Task: estimate the HSE result for GaFeNaH6 (space group #149).
Answer: computed band gap E_g 3.44 eV

Task: estimate the HSE result for SrAuSbSe3 (space group P21/m).
Answer: computed band gap E_g 0.00 eV

Q: What does r²SCAN give for SnAg3Y2S6 (space group #12)?
A: The computed band gap E_g is 0.00 eV.

Q: What does HSE give for CrTb3Se6 (space group #58) (remark: 4f levels left out)?
A: The computed band gap E_g is 0.79 eV.

Q: What does HSE give for Mo2BiS2 (space group #11)?
A: The computed band gap E_g is 0.00 eV.

Q: What does GW (G₀W₀@HSE06) give for GaCdAgTe3 (space group #8)?
A: The computed band gap E_g is 1.04 eV.

Task: estimate the HSE result for CuP10 (space group #2).
Answer: computed band gap E_g 1.67 eV

Task: estimate the r²SCAN result for Ga3LiK2F12 (space group #166).
Answer: computed band gap E_g 6.36 eV

Q: What does HSE give for Cs3AcV2S8 (space group P-3m1)?
A: The computed band gap E_g is 2.27 eV.

Task: estimate the HSE result for K2HBr (space group #62).
Answer: computed band gap E_g 4.69 eV

Task: estimate the HSE result for Pd2MnNa2O6 (space group #12).
Answer: computed band gap E_g 1.07 eV

Task: estimate the HSE result for AlGaSr2S5 (space group #36).
Answer: computed band gap E_g 3.10 eV

Q: What does HSE give for C6H8N2NiO4S (space group #63)?
A: The computed band gap E_g is 3.83 eV.

Q: What does HSE give for AmI5 (space group #8)?
A: The computed band gap E_g is 0.83 eV.

Q: What does r²SCAN give for ZrScP2 (space group #123)?
A: The computed band gap E_g is 0.00 eV.

Q: What does HSE give for diboron trioxide (space group #167)?
A: The computed band gap E_g is 6.64 eV.
In the lab, B2O3 (amorphous) shows an optical gap of 7.2 eV.

Q: What does r²SCAN give for NaI3O8 (space group #81)?
A: The computed band gap E_g is 3.74 eV.

Task: estimate the r²SCAN result for GaNb6C4 (space group #63).
Answer: computed band gap E_g 0.00 eV

Q: What does r²SCAN give for Mg4Zn3 (space group P63/m)?
A: The computed band gap E_g is 0.00 eV.

Q: What does HSE give for Fe3SrGe2 (space group #194)?
A: The computed band gap E_g is 0.00 eV.

Task: estimate the GW (G₀W₀@r2SCAN) result for Be2PbK2F8 (space group #166).
Answer: computed band gap E_g 9.44 eV

Q: What does HSE give for dilithium 4,4'-biphenyldicarboxylate (Li2BPDC)?
A: The computed band gap E_g is 3.57 eV.

Q: What does HSE give for Cu2HfAs2 (space group #164)?
A: The computed band gap E_g is 0.00 eV.

Q: What does r²SCAN give for trilithium diindium tris(phosphate) (space group #148)?
A: The computed band gap E_g is 4.75 eV.

Task: estimate the HSE result for C8H12N2O8Zn (space group P21/c).
Answer: computed band gap E_g 3.10 eV

Task: estimate the HSE result for Tl2PbPuCl8 (space group P2/m).
Answer: computed band gap E_g 1.50 eV

Q: What does r²SCAN give for Na2ScPuS4 (space group P2/m)?
A: The computed band gap E_g is 0.85 eV.

Q: What does HSE give for AlGaMgF6 (space group #149)?
A: The computed band gap E_g is 5.87 eV.

Q: What does HSE give for CrLiRb2S4 (space group #70)?
A: The computed band gap E_g is 1.03 eV.

Q: What does HSE give for CrCsGe2Cl8 (space group #147)?
A: The computed band gap E_g is 3.11 eV.

Q: What does r2SCAN+rVV10 give for MoWSe2S2 (space group #187)?
A: The computed band gap E_g is 0.91 eV.
Experimentally, MoWSe2S2 (alloy, P63/mmc) has an optical gap of 1.74 eV (nanostructure, UV-Vis absorbance).

Task: estimate the HSE result for V2AgNaO4F4 (space group #13).
Answer: computed band gap E_g 3.11 eV